MgSnS2, sheet by PET-MAD-S 1.6 (machine-learned potential) -> formation energy -0.8 eV per atom
CsCl-type NaBr (space group Pm-3m) by MACE-MPA-0 (machine-learned potential) -> volume 26 Å³ per atom; vs experiment: NaBr (Fm-3m): volume 26.65 Å³/atom (305 K, diffraction)